Calculated properties

[r2SCAN] WTa4C5 [R3m]: mean atomic volume = 13.3 A^3/atom
[PET-OMat-S (machine-learned potential)] Sn2Au2CuAg [Immm, No. 71], +1% [100] uniaxial strain: mean atomic volume = 19.9 A^3/atom
[PBEsol] Cu2Sn2Te3 [P21/c]: mean atomic volume = 24.3 A^3/atom
[r2SCAN] Pd8Te [I4/mmm, No. 139], +2.25% [110] uniaxial strain: mean atomic volume = 15.7 A^3/atom
[PBEsol] InAlSbAs [R3m]: mean atomic volume = 28.6 A^3/atom
[r2SCAN] Ti2Nb3Ru5 [P4/mmm]: mean atomic volume = 15.2 A^3/atom
[HSE06] beta-cristobalite-type GeO2 [I-42d, No. 122]: mean atomic volume = 16.6 A^3/atom; vs lab value: GeO2 (P42/mnm): volume 9.26 Å³/atom (diffraction)
[MACE-MPA-0 (machine-learned potential)] ordered HgMnSe0.5Te1.5 [P3m1, No. 156]: mean atomic volume = 33.7 A^3/atom
[WC] Ca3Y [Cmmm], at 8 GPa: mean atomic volume = 28.8 A^3/atom
[SG4] kesterite-type SnZnCu2Se4, biaxial ε∥ = +2.25%, (110) plane: mean atomic volume = 23.2 A^3/atom; vs lab value: unstrained SnZnCu2Se4 (I-42m): volume 22.93 Å³/atom (diffraction)
[SOGGA11] AlAgMg2S4 [I-4, No. 82]: mean atomic volume = 22.6 A^3/atom
[LDA] PtMoHfS6 [P3m1, No. 156]: mean atomic volume = 18.1 A^3/atom